## Cd₂MgO₆Zn₃ (P3m1), substitutional indium on the cadmium site (site 2 of 2), 1 out of 6
DFT-PBE results
remark: doubtful
substitution energy: -0.85 eV

## simple cubic As
DFT-PBE results
volume: 20.4 Å3/atom
experiment: As (R-3m): volume 21.52 Å³/atom (299 K, diffraction)

## In3Al2P3As2 (Cm), (010) surface, 4.1 Å film
DFT-PBE results
CBM depth below vacuum: 3.49 eV

## SSeSn (P2/m), substitutional tellurium on the selenium site, 1 out of 8
r2SCAN+D3(BJ) results
lattice parameter a: 6.182 angstrom
b lattice parameter: 3.764 angstrom
lattice parameter c: 6.499 angstrom
average nearest-neighbor distance at the 3-coordinate dopant site: 2.866 angstrom
per-atom volume change ΔV/V0: 2.002 %

## GaHf₂Zr (Pmm2)
PET-OMat-S (machine-learned potential) results
volume: 20.8 Å3/atom

## BiGaSe₈Ta₂ (P2), isolated sheet, 1 layer thick
PET-OMAD-S+D3(BJ) (machine-learned potential) results
formation energy from the elements: -0.31 eV/atom

## Pb3S2Se (P-3m1), (11-20) surface, 8.4 Å film
DFT-PBE results
remark: doubtful: it includes the strain energy of another functional's geometry
surface energy γ: 0.23 J/m2

## AgCd(112̄0) surface (P6̄m2), 9.0 Å thin film
DFT-PBEsol results
mean nearest-neighbour distance: 2.828 angstrom
height difference between the highest and lowest nuclei in the film: 7.459 angstrom
shortest interatomic contact: 2.802 angstrom

## CuNi (C2/m)
DFT (LDA) results
remark: doubtful
density of states N(E) averaged over approximately EF ± 0.2 eV: 1.030 states/eV per atom

## Cu₆Ni, thin (001)-oriented layer, approx. thickness: 8 Å, orientation: {311} (parent cubic basis), substitution: Au for outermost Cu
DFT (LDA) results
computed bandgap: 0.00 eV

## AsGaIn₂Sb₂(010) surface (Imm2), 5.7 Å thin film
DFT-PBEsol results
vacuum work function: 4.92 eV

## Heusler Fe₂MnSi
DFT (LDA) results
density of states N(E) averaged over approximately EF ± 0.2 eV: 1.019 states/eV per atom
spin polarisation in the vicinity of the Fermi level: 95.42 %
largest on-site spin moment: 2.265 μ_B

## O₄SiSn(010) surface (Cmmm), 6.4 Å thin film
DFT-PBE results
CBM depth below vacuum: 5.83 eV

## phenacite-type Ge₃N₄(0001) surface, 7.7 Å thin film
revPBE results
ionization potential: 5.81 eV

## InBAs2 (P3m1), (11-20) surface, 5.6 Å film
DFT-PBE results
vacuum work function: 4.73 eV

## Na₃O₄Sb (P2/c)
DFT-PBE results
frequency of the highest optical mode at Γ in the computed cell: 627.9 cm⁻¹

## MoS₂Te₂W (P6̄m2), neutral tellurium-site vacancy, relative to the pure elements, supercell of 24 atoms
PBE+D3(BJ) results
energy of formation: 2.01 eV

## AlGaO₃ (P1), neutral aluminum-site vacancy (4-fold site), simulation box of 30 atoms
DFT-PBEsol results
average outward breathing displacement of the defect's nearest neighbours: 0.173 angstrom
maximum change in position of a host atom: 0.229 angstrom

## Al₃GaN₄ (Pm3̄m), substitutional selenium on the nitrogen site (next to 6 Al), 1 out of 16
DFT-PBEsol results
remark: doubtful
total spin magnetic moment of the cell: 0.339 μ_B
largest on-site spin moment: 0.018 μ_B

## zincblende AsIn, substitutional magnesium on the indium site, 1 out of 16
DFT-PBEsol results
remark: doubtful
substitution energy: 0.00 eV

## Al3PAs2 (P3m1), (11-20) surface, 9.9 Å film
DFT-PBEsol results
computed bandgap: 0.75 eV

## InP (I4̄m2)
DFT (r2SCAN) results
computed bandgap: 0.98 eV
experiment: InP (F-43m): band gap 1.35 eV (300 K)

## Al₂CoNi, thin (110)-oriented layer, thickness ~10 Å, Mn replacing the outermost Al atoms
DFT-PBE results
computed bandgap: 0.00 eV

## Pb₂STe(110) surface (P4/mmm), 6.3 Å thin film
DFT (LDA) results
ionization potential: 4.55 eV